Simulation summary

MoNb2Hf (space group Immm) | r²SCAN | density of states within about 0.2 eV of the Fermi level 1.053 states/eV per atom | mean Fermi velocity 4.332 10⁵ m/s | Drude plasma energy (mean over directions) 6.017 eV | resistivity times mean free path, ρλ (mean over directions) 7.173 10⁻¹⁶ Ω m²
silver aluminum telluride (space group Pmn21), ε_biax = +0.8% in the (100) plane | HSE | volume 31.4 Å³/atom; vs expt.: unstrained AgAlTe2 (I-42d): volume 29.31 Å³/atom (diffraction)
At2I (space group C2) | optB86b-vdW | mean electron effective mass 0.69 m_e
Ru2AlB2 (space group P4/mbm) | vdW-DF3-opt2 | density of states within about 0.2 eV of the Fermi level 0.408 states/eV per atom